In experiments on GeO2 (P3221), the refractive index is 1.735 (quartz) and the size of the birefringence is 0.04 (hexagonal). In experiments on GeO2 (P42/mnm), the electronic permittivity is 4.1 (in the basal plane). Within PBEsol, alpha-quartz GeO2 (P3221) is found to have a lowest optical phonon at the zone centre (negative if imaginary) of 120.4 cm⁻¹, a mean electronic relative permittivity of 3.176, a long-wavelength refractive index (mean over directions) of 1.782 and a birefringence (extraordinary less ordinary index) of 0.033. NiCuAl2 (P4/mmm, #123) was studied in PBEsol, where its lowest optical phonon at the zone centre (negative if imaginary) equals 89.23 cm⁻¹. Ge3Si (P-6m2, #187) (+3% uniaxial strain along [0001], other dimensions held) was studied in GFN1-xTB (tight binding), where its lowest optical phonon at the zone centre (negative if imaginary) equals 46.66 cm⁻¹. Within LDA, NaInF4 (R-3m) is found to have a lowest optical phonon at the zone centre (negative if imaginary) of 120.8 cm⁻¹. CuCdSn2O6 (R3) was studied in MACE-MPA-0 (machine-learned potential), where its lowest optical phonon at the zone centre (negative if imaginary) equals 100.8 cm⁻¹. ScGa2In3N6 (Cm, #8) was studied in PBEsol, where its lowest optical phonon at the zone centre (negative if imaginary) equals 87.43 cm⁻¹. rock salt GdN (+1% biaxial strain in the (110) plane) was studied in PBE, where its lowest optical phonon at the zone centre (negative if imaginary) equals 73.58 cm⁻¹. YScH6O6 (P-6, #174) was studied in PBEsol, where its lowest optical phonon at the zone centre (negative if imaginary) equals -134.9 cm⁻¹, its mean electronic relative permittivity equals 3.672, its long-wavelength refractive index (mean over directions) equals 1.916 and its birefringence (extraordinary less ordinary index) equals 0.108. GeSiO4 (Cmmm) (at 2 GPa) was studied in PBE, where its lowest optical phonon at the zone centre (negative if imaginary) equals 182.2 cm⁻¹, its mean electronic relative permittivity equals 3.915 and its long-wavelength refractive index (mean over directions) equals 1.979. In experiments on unstrained HfSiO4 (phase not stated), the electronic permittivity is 3.8. HfSiO4 (F-43m) (-2.25% biaxial strain in the (001) plane) was studied in PBE, where its lowest optical phonon at the zone centre (negative if imaginary) equals -53.48 cm⁻¹, its mean electronic relative permittivity equals 2.235, its long-wavelength refractive index (mean over directions) equals 1.495 and its birefringence (extraordinary less ordinary index) equals 0.027. Within MACE-MPA-0 (machine-learned potential), gamma-Si3N4 (Fd-3m, #227) is found to have a lowest optical phonon at the zone centre (negative if imaginary) of 305.5 cm⁻¹. When unstrained GaN (zincblende, F-43m) is measured, the electronic permittivity is 5.3 (300 K) and the refractive index is 2.25 (at 1550 nm). Within PBE, zinc blende GaN (+1.5% biaxial strain in the (001) plane) is found to have a lowest optical phonon at the zone centre (negative if imaginary) of 500.6 cm⁻¹, a mean electronic relative permittivity of 6.266 and a long-wavelength refractive index (mean over directions) of 2.503. As measured, ZrTiO4 (Pbcn) has a refractive index of 2.2 (film, at 500 nm). Within PBEsol, ZrTiO4 (I-4m2, #119) is found to have a lowest optical phonon at the zone centre (negative if imaginary) of -135.1 cm⁻¹, a mean electronic relative permittivity of 5.604, a long-wavelength refractive index (mean over directions) of 2.367 and a birefringence (extraordinary less ordinary index) of -0.154. A sheet of WS2 (+2% biaxial strain in its plane) was studied in PBE, where its lowest optical phonon at the zone centre (negative if imaginary) equals 280.4 cm⁻¹. La3ScC (Pm-3m, #221) was studied in PET-MAD-S 1.6 (machine-learned potential), where its lowest optical phonon at the zone centre (negative if imaginary) equals 65.66 cm⁻¹. AuScHg2 (Fm-3m) was studied in PET-MAD-S 1.6 (machine-learned potential), where its lowest optical phonon at the zone centre (negative if imaginary) equals 79.62 cm⁻¹. SiGe (P3m1) (at 2 GPa) was studied in Tersoff (force field), where its lowest optical phonon at the zone centre (negative if imaginary) equals 78.83 cm⁻¹. Within PET-OMat-S (machine-learned potential), a sheet of BN (-1% biaxial strain in its plane) is found to have a lowest optical phonon at the zone centre (negative if imaginary) of 778.1 cm⁻¹. GeSi3 (Pmc2_1, #26) (+6.75% shear strain between [001] and [100]) was studied in LDA, where its lowest optical phonon at the zone centre (negative if imaginary) equals 73.57 cm⁻¹. CrB-type CaSi (Cmcm, #63) was studied in PET-OMat-S (machine-learned potential), where its lowest optical phonon at the zone centre (negative if imaginary) equals 148.8 cm⁻¹. Within MACE-MPA-0+D3(BJ) (machine-learned potential), Cu2InGaO4 (P-3m1, #164) (-1.2% biaxial strain in the (0001) plane) is found to have a lowest optical phonon at the zone centre (negative if imaginary) of 39.09 cm⁻¹. BAlAsN (P3m1, #156) was studied in LDA, where its lowest optical phonon at the zone centre (negative if imaginary) equals 136.2 cm⁻¹. Within PBE, Sr2MgWO6 (I4/m, #87) (-3% biaxial strain in the (001) plane, other dimensions held) is found to have a lowest optical phonon at the zone centre (negative if imaginary) of 82.61 cm⁻¹, a mean electronic relative permittivity of 4.393, a long-wavelength refractive index (mean over directions) of 2.096 and a birefringence (extraordinary less ordinary index) of 0.021. Within r2SCAN, AlB2-type VB2 (-3% biaxial strain in the (0001) plane, other dimensions held) is found to have a lowest optical phonon at the zone centre (negative if imaginary) of 518.1 cm⁻¹.